First-principles data

The (11-20) facet of trigonal InAl₂AsSb₂ (P3m1) (thickness t = 8.7 Å) was studied in DFT (PBE), where its surface energy per unit area equals 0.4 J/m2.
Within WC, β-WB (Cmcm) is found to have a computed E_gap of 0.0 eV. Experimentally, it has a band gap of 0 eV (β, orthorhombic Bf CrB-type, metallic, no gap).
The (100) facet of orthorhombic CrSnO₄ (Cmmm) (thickness t = 9.8 Å) was studied in DFT (PBEsol), where its average nearest-neighbor distance equals 1.900 Å, its film thickness t from the outermost nuclear positions equals 9.197 Å and its smallest interatomic separation equals 1.817 Å.
Within MACE-MPA-0+D3(BJ) (machine-learned potential), MgZn3Sn2Si2O12 (R3) is found to have a bulk modulus K of 152 GPa.
The (010) facet of monoclinic CaZrCo₄Si₄ (C2/m) (thickness t = 7.6 Å) was studied in PW91 (remark: doubtful: it includes the strain energy of another functional's geometry), where its surface energy per unit area equals 2.2 J/m2.
Within DFT (PBE), Se replacing P (SeP) (site 2 of 3) in rhombohedral ordered AlP₀.₇₅As₀.₂₅ (R3m) (sublattice concentration 1/12) is found to have a ΔE_sub of 0.6 eV.
A (111) film of CoSi2 (about 9 Å thick, with Ti for the outermost Si) was studied in DFT (PBEsol), where its DOS near E_F (about ±0.2 eV) equals 0.867 states/eV per atom.
The (110) surface of zinc-blende CdSe (F-43m) (6.5 Å film) was studied in DFT (r2SCAN), where its surface energy per unit area equals 0.4 J/m2.
Within DFT (PBEsol), a neutral P interstitial in GaBP2 (P3m1) (36-atom cell) is found to have a maximum host-atom displacement Δr_max of 0.907 Å.
Within r2SCAN+D3(BJ), CsCl-type LiAg (remark: doubtful) is found to have an avg. Fermi velocity v_F of 9.348 10⁵ m/s.
orthorhombic K₂Na₂Pb₂PN₃ (Fmm2) was studied in DFT (PBE), where its mass per unit volume equals 4.233 g cm⁻³, its average nearest-neighbor distance equals 2.503 Å, its unit-cell parameter a equals 8.400 Å, its lattice parameter b equals 8.451 Å, its c-axis lattice parameter equals 13.52 Å and its average distance d_avg from N to the 4 nearest atoms equals 2.376 Å.
Within DFT (LDA), a (110) film of InTe (about 13 Å thick, with Pb for the outermost In) is found to have a work function of 4.3 eV.
The (11-20) facet of trigonal Zn₃SeTe₂ (P3m1) (thickness t = 6.3 Å) was studied in HSE06@PBE, where its computed E_gap equals 2.4 eV.
A neutral missing I atom (VI) in B1 NaI (cell size N_atoms = 32) was studied in DFT (PBEsol), where its total spin magnetic moment of the cell equals 1 μB and its largest local magnetic moment (spin contribution) equals 0.010 μB.
Within PET-OMat-S (machine-learned potential), tetragonal HfW₂CrN₂ (P4mm) is found to have an enthalpy of formation of -0.6 eV atom⁻¹.
Within PET-OMat-S (machine-learned potential), orthorhombic PdNiGeSi (Pmn2₁) is found to have a bulk modulus K of 136 GPa.
Within DFT (PBEsol), a neutral missing O atom (VO) (site 2 of 5) in rhombohedral Mg₂CdZn₂O₅ (R3m) (cell size N_atoms = 30) is found to have an average outward movement of the atoms coordinating the defect site of -0.049 Å and a maximum host-atom displacement Δr_max of 0.274 Å.
Within PBEsol+D3(BJ), the (100) facet of orthorhombic ordered In₀.₅Ga₀.₅P (Pmn2₁) (thickness t = 8.0 Å) is found to have a computed lowest direct bandgap of 1.369 eV. Measurements on bulk In0.5Ga0.5P (alloy, F-43m) find a band gap of 1.85 eV (direct).
A15 Nb₃Ga was studied in BLYP, where its computed E_gap equals 0.0 eV. Measurements on it find a band gap of 0 eV (a metal, no gap).
A (010) slab of NbMn (thickness ≈ 11 Å, indexed as {110} in the underlying cubic cell, Cr substituted for the outermost Mn) was studied in DFT (PBEsol), where its net magnetization equals 0.1 μB/atom.
The (110) facet of monoclinic CdBiS₂Br (C2/m) (thickness t = 7.8 Å) was studied in HSE03, where its computed E_gap equals 2.7 eV.
monoclinic ordered PdGe₀.₂₅Si₀.₇₅ (Pm) was studied in DFT (PBE), where its DOS near E_F (about ±0.4 eV) equals 0.263 states/eV per atom.
Within GFN1-xTB (tight binding), trigonal SiC (P3m1) is found to have a computed maximum bandgap in the neighbourhood of the Fermi energy of 1.178 eV and a computed energy gap between occupied and unoccupied states of 1.178 eV. Experimentally, SiC (hexagonal, P63mc) has a band gap of 3.0 eV (293 K).
The (110) facet of tetragonal PtNiSi₂ (P4mm) (thickness t = 4.6 Å) was studied in SevenNet-l3i5 (machine-learned potential), where its surface energy per unit area equals 0.9 J/m2.